Calculated properties

r²SCAN run on perovskite MgGeO₃ (Pnma) finished: min. optical phonon freq. at Γ (imag. as negative) = -33.46 cm-1
HSE06 run on YSi2 (P6/mmm), +3.6% shear strain between [0001] and [1-100] finished: calculated band-gap energy = 0.00 eV [observed: unstrained YSi2 (phase not stated): band gap = 0 eV (metallic, no gap)]
r²SCAN+rVV10 run on Ti₂InS (R3m) finished: atomic volume = 17.6 Å³ per atom
r²SCAN run on SrAlF₆ (Fm-3m), +1.2% equibiaxial strain in (001) (remark: without LO-TO splitting) finished: highest Γ-point phonon frequency = 601 cm-1
HSE06 run on InTa₃B₈ (P6/mmm) (remark: without LO-TO splitting) finished: highest Γ-point phonon frequency = 864 cm-1
PET-OMAD-S (machine-learned potential) run on Mg4IrCuSn2 (P-6m2) finished: bulk modulus = 76 GPa
PBEsol run on AlNbO4 (P21/c) (remark: without LO-TO splitting) finished: highest Γ-point phonon frequency = 848 cm-1
N12 run on Ta2SiB (P63/mmc), on the lattice of Ta2GaB finished: N(E) within ~0.2 eV of EF = 0.357 states/eV per atom
r²SCAN run on Cd₂Y₆Ga₃Si (I4mm) finished: N(E) within ~0.4 eV of EF = 0.536 states/eV per atom
r²SCAN+SOC run on LaAg₃Si (Cm), cell parameters taken from LaAg₃Ga (remark: doubtful: it relaxed to a cell whose proportions differ from the given one's by over 8%) finished: N(E) within ~0.2 eV of EF = 0.437 states/eV per atom
r²SCAN run on NaLiZnTe2 (P3m1) finished: ΔEf = -0.92 eV atom⁻¹
PET-OMAD-S (machine-learned potential) run on TaRh₂ (Cmmm), -0.8% equibiaxial strain in (001) (remark: without LO-TO splitting) finished: highest Γ-point phonon frequency = 228 cm-1
PBEsol run on VWPt₂ (Cmmm) finished: bulk modulus = 298 GPa
PBEsol run on Cd₂Ag₃ (Immm), ε_[001] = -4.5%, uniaxial (remark: without LO-TO splitting) finished: highest Γ-point phonon frequency = 155 cm-1
PBEsol run on CrNi₃S₄ (P-43m) finished: ΔEf = -0.60 eV atom⁻¹
PBEsol run on Li₂AgCl₃ (Immm) finished: atomic volume = 18.4 Å³ per atom
WC run on cubic BaZrO₃ (Pm-3m) finished: atomic volume = 14.7 Å³ per atom [observed: volume = 14.73 Å³/atom (diffraction)]
LDA run on PbAg₂S₂ (P-3m1) finished: ΔEf = -0.26 eV atom⁻¹
MS-B86bl run on HfTi2Zn3 (P-3m1) finished: N(E) within ~0.2 eV of EF = 0.384 states/eV per atom
r²SCAN run on BaZnCdO3 (Imm2) finished: εs = 35.8
PBEsol run on V₆AgNi (Pm-3) (remark: doubtful) finished: ρ(300 K) = 176.0 μΩ·cm
r²SCAN run on Al6P2As3Sb (P3m1) finished: orientationally averaged effective hole mass (harmonic average) = 0.296 m₀
OFR2 run on Ba₄Hf₃O₁₀ (I4/mmm), under 4 GPa finished: calculated Eg^dir = 3.832 eV
vdW-DF2 run on Ti₃C₂Si MAX phase finished: atomic volume = 12.7 Å³ per atom [observed: volume = 11.89 Å³/atom (diffraction)]
HSE06+D3(BJ) run on MoSSe (Cm) finished: atomic volume = 17.7 Å³ per atom
MACE-MPA-0 (machine-learned potential) run on SrPd₂As₂ (I4/mmm) finished: atomic volume = 20.3 Å³ per atom
r²SCAN+rVV10 run on Mg₃Pd₆Ag₂Au (C2/m) finished: N(E) within ~0.4 eV of EF = 0.342 states/eV per atom
HSE06 run on ordered In₀.₄Al₀.₆P₀.₈Sb₀.₂ (R3m), +1% equibiaxial strain in (11-20) finished: atomic volume = 24.5 Å³ per atom
r²SCAN run on LaInAlGe2 (P3m1) finished: ΔEf = -0.47 eV atom⁻¹
PBEsol run on ordered In₀.₂Ga₀.₈P (I-4) finished: min. optical phonon freq. at Γ (imag. as negative) = 95.53 cm-1, direction-averaged optical dielectric constant = 10.83, directionally averaged lattice thermal conductivity κL at room temperature = 44.37 W/m·K, κL (⊥ c, 300 K) = 44.51 W/m·K, lattice thermal conductivity κL along c at room temperature = 44.07 W/m·K, average κL at room temperature (isotopically pure) = 46.21 W/m·K
PBEsol run on Tl₂BaSn₂Te₄ (C2/m), ε_[010] = -3%, uniaxial finished: min. optical phonon freq. at Γ (imag. as negative) = 23.81 cm-1
HSE06 run on Ba₂ZrFeO₆ (Fm-3m) finished: ΔEf = -2.65 eV atom⁻¹